DFT results

With r2SCAN meta-GGA, we obtain for TaNbAsP in Cm (-2.4% axial strain in the [010] direction) a lattice constant a of 12.18 Å, a unit-cell parameter b of 3.311 Å, a unit cell dimension c of 10.25 Å, a mass density of 9.544 g cm⁻³, an average nearest-neighbour interatomic distance of 2.551 Å and a shortest center-to-vertex distance in the P coordination polyhedron of 2.526 Å.
Calculations on ReMoO6 in Pmm2 (-3% uniaxial strain along [010]) with DFT (PBEsol) yield a lattice constant a of 3.773 Å, a unit-cell parameter b of 7.320 Å, a unit cell dimension c of 3.840 Å, a mass density of 5.920 g cm⁻³, an average nearest-neighbour interatomic distance of 1.824 Å and a shortest center-to-vertex distance in the Mo coordination polyhedron of 1.747 Å.
Calculations on HfPd₂ in I4/mmm (biaxially strained by +0.8% in the (001) plane) with DFT (PBE) yield a lattice constant a of 3.455 Å, a unit cell dimension c of 8.705 Å, a mass density of 12.50 g cm⁻³, an average nearest-neighbour interatomic distance of 2.813 Å, a shortest center-to-vertex distance in the Pd coordination polyhedron of 2.810 Å and a longest center-to-vertex distance in the Pd coordination polyhedron of 2.948 Å. When unstrained HfPd2 (MoSi2 type, I4/mmm) is measured, a = 3.4 Å.
Calculations on A15 V3Ge in Pm-3n with r2SCAN meta-GGA yield a lattice constant a of 4.740 Å, a mass density of 7.032 g cm⁻³, an average nearest-neighbour interatomic distance of 2.440 Å, a shortest center-to-vertex distance in the Ge coordination polyhedron of 2.650 Å and a longest center-to-vertex distance in the Ge coordination polyhedron of 2.650 Å. As measured, it has a = 4.768 Å (diffraction).
Calculations on Zr2Ti2NbN5 in Immm (at 8 GPa) with DFT (PBEsol) yield a lattice constant a of 3.073 Å, a unit-cell parameter b of 4.369 Å, a unit cell dimension c of 15.38 Å, a mass density of 7.093 g cm⁻³, an average nearest-neighbour interatomic distance of 2.150 Å and a shortest center-to-vertex distance in the Ti coordination polyhedron of 2.130 Å.
Calculations on GeSiO₄ in P312 with r2SCAN meta-GGA yield a lattice constant a of 5.078 Å, a unit cell dimension c of 8.888 Å, a mass density of 2.756 g cm⁻³ and an average nearest-neighbour interatomic distance of 1.640 Å.
With DFT (PBEsol), we obtain for Hf₂Nb₂TiC₅ in I4mm (under 4 GPa) a lattice constant a of 3.163 Å, a unit cell dimension c of 22.24 Å, a mass density of 9.710 g cm⁻³, an average nearest-neighbour interatomic distance of 2.188 Å, a shortest center-to-vertex distance in the Nb coordination polyhedron of 2.121 Å and a longest center-to-vertex distance in the Nb coordination polyhedron of 2.284 Å.
Calculations on cubic BaPbO₃ in Pm-3m with DFT-LDA yield a lattice constant a of 4.252 Å, a mass density of 8.481 g cm⁻³ and an average nearest-neighbour interatomic distance of 2.302 Å. As measured, it has a = 4.273 Å (cubic perovskite) and a density of 8.3 g/cm³ (perovskite).
Calculations on MgCdTe₂ in P3m1 (biaxially strained by -0.75% in the (0001) plane) with DFT (PBEsol) yield a lattice constant a of 4.541 Å, a unit cell dimension c of 7.510 Å, a mass density of 4.852 g cm⁻³, an average nearest-neighbour interatomic distance of 2.788 Å, a shortest center-to-vertex distance in the Mg coordination polyhedron of 2.777 Å and a longest center-to-vertex distance in the Mg coordination polyhedron of 2.795 Å.
With DFT (PBE), we obtain for RhIrO4 in Cmmm a lattice constant a of 6.388 Å, a unit-cell parameter b of 6.445 Å, a unit cell dimension c of 3.152 Å, a mass density of 9.192 g cm⁻³, an average nearest-neighbour interatomic distance of 1.972 Å and a shortest center-to-vertex distance in the Ir coordination polyhedron of 1.952 Å.
Calculations on VSi5C6 in P3m1 (spins ferromagnetic) with DFT (PBEsol) yield a lattice constant a of 3.085 Å, a unit cell dimension c of 15.36 Å, a mass density of 3.455 g cm⁻³ and an average nearest-neighbour interatomic distance of 1.892 Å.
Calculations on HfNb₄N₅ in I4/mmm with DFT (PBE) yield a lattice constant a of 3.123 Å, a unit cell dimension c of 22.61 Å, a mass density of 9.340 g cm⁻³, an average nearest-neighbour interatomic distance of 2.205 Å, a shortest center-to-vertex distance in the Nb coordination polyhedron of 2.208 Å and a longest center-to-vertex distance in the Nb coordination polyhedron of 2.418 Å.